Computed values

crystal  space group  system  theory  remark  result  experiment
D022 NbNi<sub>3</sub>  -  -  SG4  -  lowest zone-center optical phonon frequency (negative if imaginary) 183.8 cm-1  -
MgTl<sub>2</sub>SiSe<sub>4</sub>  #121  -  PBEsol  -  bulk modulus 31 GPa  -
stannite-type Cu<sub>2</sub>HgSnS<sub>4</sub>  -  +1.5% (001) biaxial strain  r2SCAN  -  E<sub>strained</sub> − E<sub>unstrained</sub> 2.066 meV atom⁻¹; mean in-plane stress (negative in compression) 1.031 GPa  -
BeCdSn<sub>2</sub>Sb<sub>4</sub>  #121  -  revTPSS  doubtful: it includes the strain energy of another functional's geometry  ΔH<sub>f</sub> 0.04 eV atom⁻¹  -
SrHgCu<sub>2</sub>As<sub>2</sub>  #164  -  PBEsol  -  ΔH<sub>f</sub> -0.32 eV atom⁻¹  -
ordered Cd<sub>0.4</sub>Hg<sub>0.6</sub>S<sub>0.2</sub>Se<sub>0.8</sub>  #160  -  PBEsol  without LO-TO splitting  maximum zone-center phonon frequency (no LO-TO splitting) 251 cm-1  -
Y3PdIn2  P-3m1  -  LDA  -  cell volume per atom 23.3 Å^3/atom  -
Cs<sub>2</sub>AuCl  #63  +2.4% (001) biaxial strain  GLLB-SC  -  calculated energy gap 2.25 eV  -
Ti<sub>2</sub>PbO<sub>2</sub>  #139  -  PBEsol+DMFT  -  largest local d moment surviving at long times in the paramagnet 0.448 μ_B; largest instantaneous d-shell moment m<sub>inst</sub> 1.453 μ_B; mass enhancement m*/m 1.692  -
Ca2SnO4  Pbam  -3% biaxial strain in the (001) plane  HSE06  -  lowest zone-center optical phonon frequency (negative if imaginary) 112.5 cm-1  -
Nb<sub>4</sub>Ag<sub>3</sub>  #191  -  MACE-MPA-0 (machine-learned potential)  -  Hill-averaged shear modulus G<sub>H</sub> 38.94 GPa; Hill-averaged Young's modulus 106.6 GPa; second-order elastic constant C<sub>11</sub> 197.2 GPa; second-order elastic constant C<sub>12</sub> 118.7 GPa; second-order elastic constant C<sub>13</sub> 91.44 GPa; second-order elastic constant C<sub>33</sub> 221.3 GPa  -
rhombohedral perovskite LaCuO<sub>3</sub>  -  under uniaxial strain of +2.4% in the [11-20] direction  MS2  -  near-Fermi-level density of states (DOS, window half-width ≈ 0.2 eV) 0.257 states/eV per atom  -
Sc2MoZn5  I4mm  -  PBEsol  -  bulk modulus 106 GPa  -
Cs<sub>2</sub>LiOCl  #123  -  MS0  -  ΔH<sub>f</sub> -1.65 eV atom⁻¹  -
PtZn<sub>2</sub>  #139  -  AM05  -  calculated energy gap 0.00 eV  -
In<sub>4</sub>BSb<sub>5</sub>  #160  -  HSE06  -  cell volume per atom 31.7 Å^3/atom  -
Rb<sub>2</sub>SF<sub>4</sub>Cl<sub>2</sub>  #87  -  PBEsol  -  cell volume per atom 24.1 Å^3/atom  -
Ca<sub>3</sub>Mg<sub>3</sub>In<sub>2</sub>  #189  -  PET-OMAD-S (machine-learned potential)  -  cell volume per atom 28.6 Å^3/atom  -
Cd2Mg2STe3  P3m1  -  r2SCAN  -  directionally averaged hole effective mass (harmonic mean) 0.364 m_e  -
SrZnNBr  #166  -  PBEsol  -  ΔH<sub>f</sub> -0.76 eV atom⁻¹  -
ordered CaAs<sub>0.25</sub>P<sub>2.75</sub>  #1  -1% (100) biaxial strain  r2SCAN  -  first-shell Ca bond distance (max.) 3.814 Å; strain along the (100) plane normal 0.543 %  -
half-Heusler VCoSn  -  -  HSE06  -  calculated direct band gap 1.825 eV; directionally averaged hole effective mass (harmonic mean) 1.313 m_e  -
LiSrAs  #129  -  SOGGA  without LO-TO splitting  maximum zone-center phonon frequency (no LO-TO splitting) 399 cm-1  -
CdAlInO<sub>4</sub>  #74  -  r2SCAN  -  mean separation ⟨d⟩ between indium and its 6 closest neighbors 2.161 Å  -
Ag<sub>3</sub>BiSe<sub>4</sub>  #121  -  vdW-DF-cx  -  near-Fermi-level density of states (DOS, window half-width ≈ 0.2 eV) 0.664 states/eV per atom  -
ordered Si<sub>0.5</sub>Sn<sub>0.5</sub>  #8  -  PBEsol  -  ΔH<sub>f</sub> 0.25 eV atom⁻¹  -
orthorhombic OsB2  Pmmn  +1% biaxial strain in the (001) plane  HSEsol  -  near-Fermi-level density of states (DOS, window half-width ≈ 0.2 eV) 0.132 states/eV per atom; E<sub>strained</sub> − E<sub>unstrained</sub> 4.138 meV atom⁻¹; mean in-plane stress (negative in compression) 7.227 GPa  -
RbFeSe2  C2/c  -0.8% biaxial strain in the (010) plane  HSE06  -  unit cell dimension a 7.579 Å; b lattice parameter 12.39 Å; lattice constant c 5.780 Å; density 3.967 g/cm^3; mean nearest-neighbour distance 2.682 Å; shortest Fe–X distance (X in the first shell) 2.377 Å  RbFeSe2 (C2/c): a = 7.476, b = 12.1, c = 5.666 Å (295 K, powder X-ray diffraction, on the paper's own axes)
I<sub>3</sub>BrCl<sub>4</sub>  #6  -  MVS  -  directionally averaged hole effective mass (harmonic mean) 1.685 m_e  -
CoPd<sub>5</sub>  #189  -  SCAN+rVV10  -  cell volume per atom 14.2 Å^3/atom  -
NaSnAs  #156  -  PET-OMat-S+D3(BJ) (machine-learned potential)  -  ΔH<sub>f</sub> -0.32 eV atom⁻¹  -
RbBa2SbO  P4/mmm  -  MACE-MPA-0+D3(BJ) (machine-learned potential)  -  cell volume per atom 31.3 Å^3/atom  -